r2SCAN meta-GGA run on Zr (R-3m) finished: bulk modulus = 93 GPa [experiment: Zr (P63/mmc): bulk modulus 95.3 GPa (polycrystal, ultrasonic interferometry)]
r2SCAN meta-GGA run on trigonal Ti30Nb6WN39 (P-31m) finished: bulk modulus = 286 GPa
r2SCAN meta-GGA run on orthorhombic Sr7Ge2S6 (Fmm2) finished: bulk modulus = 39 GPa
r2SCAN meta-GGA run on orthorhombic SrNdGaO4 (Pnma) finished: bulk modulus = 115 GPa